formula & symmetry & case & theory & volume [Å³/atom] & experiment \\
\hline
tetragonal Pd3Ge & I4/mcm & - & SevenNet-0 (machine-learned potential) & 15.4 & - \\
monoclinic HfZr3GeSi & C2 & - & DFT (PBEsol) & 19.0 & - \\
Ba2Nb2O7 & C2/m & at 16 GPa & HSE06 hybrid DFT & 13.7 & - \\
tetragonal GeSi2 & I4_1/amd & under 1.5 GPa & GFN1-xTB (tight binding) & 22.4 & - \\
monoclinic Ir4SbAs3Te4 & Cm & - & MACE-MPA-0 (machine-learned potential) & 21.7 & - \\
GaAlN2 & R3m & at 6 GPa & DFT (PBEsol) & 10.6 & - \\
tetragonal Sr2AuSb & I4/mmm & - & r2SCAN meta-GGA & 30.6 & - \\
tetragonal MgZr6Al & P4/mmm & - & BEEF-vdW & 21.8 & - \\
tetragonal gallium(III) phosphate & I-4 & - & DFT (PBEsol) & 14.9 & GaPO4 (P3121): volume = 12.60 Å³/atom (173 K, diffraction) \\
orthorhombic TaW3 & Immm & ε_biax = -1% in the (001) plane & mBEEF & 15.6 & - \\
tetragonal Au2Cu2SnSb & I4mm & - & r2SCAN meta-GGA & 18.4 & - \\
orthorhombic ordered Hf0.5Zr0.5O2 & Cmmm & ε_biax = +1% in the (100) plane & r²SCAN-L & 12.9 & - \\
rhombohedral SrMgCuZn & R3m & - & BEEF-vdW & 25.0 & - \\
rhombohedral CuGePTe & R3m & - & HSE12s & 23.1 & - \\
monoclinic CoAgTe4 & P2/m & under 1 GPa & BEEF-vdW & 25.8 & - \\
orthorhombic Zr2Ni2Sn & Cmmm & ε_biax = +0.75% in the (010) plane & SevenNet-l3i5 (machine-learned potential) & 17.9 & unstrained Zr2Ni2Sn (P4/mbm): volume = 17.05 Å³/atom (diffraction) \\
HfTiIr6 & Fm-3m & - & r2SCAN meta-GGA & 14.8 & - \\
rhombohedral rubidium hexafluoridobromate(V) & R-3m & - & PET-MAD-S 1.6 (machine-learned potential) & 16.4 & - \\
Ir5Ni & P4/mmm & +2% biaxial strain in the (110) plane & DFT (PBEsol) & 13.8 & - \\
tetragonal KCaBi & P4/nmm & - & MS1 & 42.0 & - \\
orthorhombic NbRh5 & Cmmm & ε_biax = +1.2% in the (001) plane & HSE06 hybrid DFT & 14.2 & - \\
monoclinic Sc6AlGaSi4 & C2/m & - & DFT (PBEsol) & 18.2 & - \\
rhombohedral Ag3NbSeTe3 & R3m & - & r2SCAN meta-GGA & 27.0 & - \\
tetragonal silver indium ditelluride & P-4m2 & - & revTPSS & 33.8 & AgInTe2 (I-42d): volume = 33.02 Å³/atom (diffraction) \\
tetragonal CoRuPd2Si2 & P-4m2 & - & PET-OMat-S (machine-learned potential) & 13.8 & - \\
tetragonal Nb7Au & P4/mmm & under 16 GPa & HSE06 hybrid DFT & 16.5 & - \\
trigonal In2ZrF6 & P-3m1 & ε_biax = -1.2% in the (0001) plane & rVV10 & 17.4 & - \\
trigonal NiCuSb2 & P-3m1 & ε_biax = -1% in the (11-20) plane & HSEsol & 17.5 & unstrained NiCuSb2 (P-3m1): volume = 18.26 Å³/atom (diffraction) \\
monoclinic PbGeSi & C2/m & - & PET-OMat-S (machine-learned potential) & 27.9 & - \\
triclinic BeGa2Te3Se & P1 & - & DFT (PBEsol) & 26.3 & - \\
cubic MgZrCo4 & F-43m & - & r2SCAN meta-GGA & 13.5 & - \\
tetragonal CaAu2Ge2 & I4/mmm & - & r²SCAN+rVV10 & 20.2 & volume = 20.08 Å³/atom (diffraction) \\